crystal; symmetry; method; remark; magnetic moment [Bohr magnetons per atom]; measured
La₃O₄ (lanthanum oxide); P3̄m1; r²SCAN; -; 0.00; -
HfTiN (hafnium titanium nitride); Cmmm; r²SCAN; -; 0.00; -
R8 Sn; -; GGA-PBEsol; -; 0.00; -
LiCuAl₂Se₄ (lithium copper aluminum selenide); P222₁; r²SCAN+rVV10; -; 0.00; -
Ti6BN3; P21/m; r²SCAN; the magnetic order is undecided; 0.03; -
GaAlC₂H₆Te₂; P2; r²SCAN; -; 0.00; -
CuAs2O4; P42/mbc; r²SCAN+U+rVV10; -; 0.14; saturation moment per atom 0.15 μB (tetragonal trippkeite (schafarzikite type), 1.85 K, SQUID magnetization)
Ca7MgCd2O10; Cm; r²SCAN; -; 0.00; -
Cs7Pd12S16; Pmm2; r²SCAN; the magnetic order is undecided; 0.03; -
Zn₂Al₂Se₅ (zinc aluminum selenide); P2₁; HSEsol; -; 0.00; -
LiCu₂TaS₄ (lithium copper tantalum sulfide); P4̄2m; r²SCAN+rVV10; -; 0.00; -
KW₂N₃ (potassium tungsten nitride); P6̄m2; r²SCAN; -; 0.00; -